compound	method	result	measured
Ti2AlC MAX phase	r²SCAN+rVV10	energy of formation -0.80 eV per atom	-
antifluorite dimagnesium silicide	PET-MAD (a learned potential that was trained on r²SCAN), at its own relaxed structure and not DFT's	volume 21.1 Å³ per atom	volume 21.22 Å³/atom (diffraction)